rhombohedral F₃LiMn [R3̄] (-0.5% biaxial strain in the (11-20) plane) was studied in PBEsol, where its volume equals 10.9 Å³/atom.
hexagonal NTa [P6₃/mmc] (-1.5% biaxial strain in the (11-20) plane) was studied in LDA, where its density of states within about 0.2 eV of the Fermi level equals 0.167 states/eV per atom and its mean Fermi velocity equals 4.518 10⁵ m/s.
Within PBE+D3(BJ), a 2D slab of Si (remark: without LO-TO splitting) is found to have a highest zone-center phonon of 591 cm-1.
Within PBEsol, hexagonal RuSi [P6₃/mmc] (started as wurtzite) is found to have a volume of 16.6 Å³/atom.
Within PET-OMat-S (machine-learned potential), PtFeNiAl [F-43m] is found to have an elastic constant C11 of 121.4 GPa, an elastic constant C12 of 186.6 GPa and an elastic constant C44 of 77.38 GPa.
Within PBE+U, orthorhombic BaO₂SV [Pmm2] (spins ferromagnetic) is found to have a density of states within about 0.4 eV of the Fermi level of 0.138 states/eV per atom, a spin polarisation near the Fermi level of 97.83 % and a largest spin moment on one atom of 1.000 μB.
Within MS2, orthorhombic Si₄TiV [F222] (-3.6% biaxial strain in the (100) plane) is found to have a theoretical band gap of 0.00 eV.
tetragonal Co₂H₄Zr [I4₁/a] (on the lattice of ZrV2H4) was studied in PBEsol, where its theoretical band gap equals 0.00 eV.
Within PBE, tetragonal K₂NbO₆Ta [P4/mmm] (+3% shear strain between [110] and [001]) is found to have a theoretical band gap of 1.49 eV. When unstrained KTa0.5Nb0.5O3 (alloy) is measured, the band gap is 3.6 eV.
rhombohedral C₂N₃Ti₃V₂ [R3m] (+5.4% shear strain between [0001] and [1-100]) was studied in LDA, where its density of states within about 0.2 eV of the Fermi level equals 0.435 states/eV per atom, its energy relative to the unstrained cell equals 20.24 meV/atom and its shear stress equals 13.51 GPa.
Within GFN1-xTB (tight binding), cubic O₂Ti [Fd3̄m] (-2.4% uniaxial strain along [001]) is found to have a volume of 21.1 Å³/atom. In experiments on unstrained O2Ti (P42/mnm), the volume is 10.39 Å³/atom (300 K, diffraction).
rock-salt ScN [Fm-3m] was studied in PBEsol (remark: without LO-TO splitting), where its highest zone-center phonon equals 304 cm-1. Experiment gives ScN (Fm-3m) a highest zone-centre phonon of 340.7 cm⁻¹ (film, spectroscopic ellipsometry).
rhombohedral SSe₂Te₂Zn₅ [R3m] (+2.4% uniaxial strain along [11-20]) was studied in PBE, where its energy relative to the unstrained cell equals 2.767 meV/atom and its uniaxial stress, positive in tension equals 1.526 GPa.
Within SevenNet-0 (machine-learned potential), CoRh2Ni3Al6 [Pmm2] is found to have a formation energy of -0.79 eV/atom.
tetragonal GeSi [I4̄m2] was studied in PBE, where its volume equals 17.3 Å³/atom.
Within MACE-MPA-0 (machine-learned potential), YCoCu [Imma] is found to have a lowest optical phonon at the zone centre (negative if imaginary) of 72.14 cm⁻¹.